With r²SCAN, we obtain for orthorhombic NbPdSi in Pnma, #62 a lattice constant a of 6.461 Å, a lattice constant b of 3.753 Å and a lattice constant c of 7.454 Å. In the lab, it shows a = 6.43, b = 3.767, c = 7.444 Å (Guinier powder X-ray diffraction, on the paper's own axes).
With mBEEF, we obtain for Ge substituting for Si (Ge_{Si}) (site 1 of 3) in rhombohedral Co2MoSi3 in R3m, #160 (1 in 12) a calculated widest gap near the Fermi level of 0.357 eV and a calculated gap between filled and empty levels of 0.357 eV.
Calculations on tetragonal TaRh2Al(110) in P4/mmm, #123 (6.1 Å film) with LDA (remark: doubtful: it includes the strain energy of another functional's geometry) yield a surface energy of 2.9 J/m2.
With LDA, we obtain for a neutral vacant Cl site (Va_{Cl}) (site 1 of 2) in tetragonal ordered CsCl0.75Br0.25 in I4/mmm, #139 (32-atom cell, from the pure elements) (remark: doubtful: it includes the strain energy of another functional's geometry) a defect formation energy of 5.3 eV.
Calculations on a (0001) film of AsTe2 (about 11 Å thick, with S for the outermost Te) with PBEsol+D3(BJ) (remark: doubtful) yield a density of states within about 0.2 eV of the Fermi level of 0.394 states/eV per atom.
With PBEsol, we obtain for tetragonal PaRu2In in I4/mmm, #139 (under -0.8% of biaxial strain in the (001) plane) a lattice constant a of 4.630 Å and a lattice constant c of 6.702 Å.
Calculations on Cu2HgSiSe2Te2 in Fmm2 with PET-OMat-S (machine-learned potential) (remark: without LO-TO splitting) yield a top optical phonon of 360 cm-1.
With OFR2, we obtain for orthorhombic ordered Mg2Si0.5Ge0.5O4 in Pmc21, #26 a mean electron mass of 0.41 m_e.
With r²SCAN, we obtain for the (10-11) surface of NiCu in R-3m (4.3 Å film) a work function of 4.7 eV.
With PET-MAD-S 1.6 (machine-learned potential), we obtain for N substituting for C (N_{C}) (next to 3 Ta and 3 Ti) in trigonal Ti2TaAlC2 in P-3m1, #164 (1 in 16) a substitution energy of -1.2 eV.
Calculations on the (10-10) surface of Ti2PtAl3 in P63/mmc (13.4 Å film) with EAM (force field) yield a surface energy of 1.0 J/m2.
With HISS, we obtain for tetragonal BaFe2Si2 in I4/mmm, #139 a calculated band gap of 0.0 eV.
Calculations on trigonal Ba2Ca7 in P-31m, #162 with PET-OMat-S (machine-learned potential) yield an energy of formation of 0.0 eV/atom.
With LDA, we obtain for Zn substituting for Cd (Zn_{Cd}) in tetragonal CdF2 in P42/mnm, #136 (1 in 8) (remark: doubtful: it includes the strain energy of another functional's geometry) a substitution energy of -0.5 eV.
Calculations on Cu substituting for Mg (Cu_{Mg}) in orthorhombic MgZn2O3 in C2221, #20 (1 in 8) with SevenNet-l3i5 (machine-learned potential) yield a substitution energy of 4.9 eV.
Calculations on cubic MgRh4Se8(001) in F-43m, #216 (15.6 Å film) with HSE06 yield a calculated band gap of 0.0 eV.
With PBEsol, we obtain for the (110) surface of Ti4Ag3 in I4/mmm (4.1 Å film) a density of states within about 0.2 eV of the Fermi level of 1.355 states/eV per atom.
Calculations on rhombohedral LiYS2 in R-3m, #166 with PET-OMat-S (machine-learned potential) yield a shear modulus (Hill average) of 27.26 GPa, a Young's modulus (Hill average) of 68.77 GPa, a Poisson's ratio (Hill average) of 0.261, a longitudinal speed of sound in a polycrystal of 5.092 km/s, a transverse speed of sound in a polycrystal of 2.894 km/s and an elastic Debye temperature of 350.5 K.
Calculations on trigonal W2Al(11-20) in P-3m1, #164 (8.9 Å film) with r²SCAN yield a surface energy of 2.7 J/m2.
Calculations on tetragonal BaZrN2(100) in P4/nmm, #129 (10.3 Å film) with r²SCAN yield a calculated band gap of 1.6 eV. Experimentally, bulk BaZrN2 (P4/nmm) has a band gap of 1.97 eV (polycrystal, optical absorption edge).
With r²SCAN, we obtain for a (110) film of RuCo2Al (about 8 Å thick) a work function of 4.9 eV.
Calculations on Zn substituting for Ge (Zn_{Ge}) (4-fold site) in orthorhombic YPt2Ge2 in Cmme, #67 (1 in 12) with HSE06 yield a density of states within about 0.4 eV of the Fermi level of 0.383 states/eV per atom.
With HSE06, we obtain for neutral H in an interstitial position (H_{i}) in cubic Zr7Te in Fm-3m, #225 (32-atom cell, Zr-rich) (remark: doubtful: it includes the strain energy of another functional's geometry) a defect formation energy of -0.6 eV.
With r2SCAN+D3(BJ), we obtain for rhombohedral GeSbSe3 in R-3, #148 a volume of 27 Å³/atom.
With r2SCAN+rVV10, we obtain for tetragonal CaRhPtGa2(100) in P4/nmm, #129 (8.5 Å film) a density of states within about 0.2 eV of the Fermi level of 0.393 states/eV per atom.
With PBEsol, we obtain for monoclinic ordered Ag2Te0.5Se1.5S in Cm, #8 an energy of formation of 0.0 eV/atom.
Calculations on cubic Y2FeAl6 in Fm-3m, #225 with LDA (remark: doubtful) yield a net moment of 0.0 μB/atom.
Calculations on a neutral Ge-on-Zr antisite (site 1 of 2) in La2Zr2GeO9 in C2/m (28-atom cell, from the pure elements) with r²SCAN yield a defect formation energy of 5.4 eV.
With TM, we obtain for monoclinic ordered Mg2RuAl0.5In0.5 in C2/m, #12 a density of states within about 0.4 eV of the Fermi level of 0.545 states/eV per atom.
With PBEsol, we obtain for monoclinic Hf2Ti4PdSb in Pm, #6 a longitudinal speed of sound in a polycrystal of 4.825 km/s, a transverse speed of sound in a polycrystal of 2.571 km/s and an elastic Debye temperature of 328.8 K.
With GAM, we obtain for orthorhombic Sr3Cu2O5 in Immm, #71 a density of states within about 0.2 eV of the Fermi level of 0.243 states/eV per atom.
Calculations on tetragonal Ti4Ru5Si in P4/mmm, #123 with r2SCAN+SOC yield a density of states within about 0.2 eV of the Fermi level of 0.161 states/eV per atom.